| Formula | Space group | Method | Result | observed |
|---|---|---|---|---|
| covellite cupric sulfide | - | r2SCANh | a 3.776 Å; c 16.334 Å | a = 3.796, c = 16.382 Å (covellite, single crystal, single-crystal XRD) |
| Hg₃AsS₄Cl | P6₃mc, no. 186 | SCAN | a 7.472 Å; c 9.236 Å | a = 7.45, c = 9.022 Å (single crystal, 293 K, single-crystal X-ray diffraction) |
| Mn5Si3-type Y₅Si₃ | - | r2SCAN0 | a 8.447 Å; c 6.393 Å | a = 8.403, c = 6.303 Å |
| BiCdO₂Cl | P2₁/m, no. 11 | optB86b-vdW | a 6.088 Å; length of lattice vector b 4.190 Å; c 7.579 Å; lattice parameter β 100.71 ° | a = 7.588, b = 4.14, c = 6.059 Å (293 K, powder X-ray diffraction, on the paper's own axes) |
| delta-TiH2 | Fm-3m | DFT-HSE06 | a 4.380 Å | a = 4.44 Å (fcc) |
| chalcopyrite copper gallium disulfide | - | vdW-DF2 | a 5.536 Å; c 10.921 Å | a = 5.349, c = 10.47 Å (chalcopyrite) |
| antimony(III) fluoride (SbF₃) | Ama2, no. 40 | r2SCAN-L | a 7.258 Å; length of lattice vector b 7.471 Å; c 4.901 Å | a = 7.26, b = 7.46, c = 4.95 Å (single crystal, single-crystal diffraction, on the paper's own axes) |
| half-Heusler LiCdP | F-43m | LAK | a 6.194 Å | a = 6.087 Å (experimental value quoted from Pearson's Handbook) |
| Bi4Si3O12 | I-43d | revTPSS | a 10.312 Å | a = 10.27 Å (eulytite) |
| B1 calcium selenide | - | DFT-r2SCAN | a 5.935 Å | a = 5.91 Å (rocksalt) |
| CsCl-type LaAg | - | r2SCAN+D3 | a 3.787 Å | a = 3.76 Å (diffraction) |
| alpha-VIr | Cmmm, no. 65 | MS2 | a 5.731 Å; length of lattice vector b 6.717 Å; c 2.797 Å | a = 5.791, b = 6.756, c = 2.796 Å (diffraction, on the paper's own axes) |
| KEuGeS₄ | P2₁, no. 4 | LAK | a 6.756 Å; length of lattice vector b 6.840 Å; c 8.523 Å; lattice parameter β 107.06 ° | - |
| hexagonal chromium disilicide | - | PBE+D3 | a 4.351 Å; c 6.294 Å | a = 4.42 Å (γ hP9) |
| aluminum nitride (AlN) | - | DFT-HSE06 | a 3.105 Å; c 4.967 Å | a = 3.11, c = 4.98 Å (wurtzite, 298 K, ultrafine powder, X-ray diffraction) |
| antimony telluroiodide (SbTeI) | C2/m, no. 12 | rev-vdW-DF2 | a 13.794 Å; length of lattice vector b 4.253 Å; c 9.267 Å; lattice parameter β 128.48 ° | a = 13.698, b = 4.229, c = 9.191 Å (monoclinic, single crystal, single-crystal XRD, on the paper's own axes) |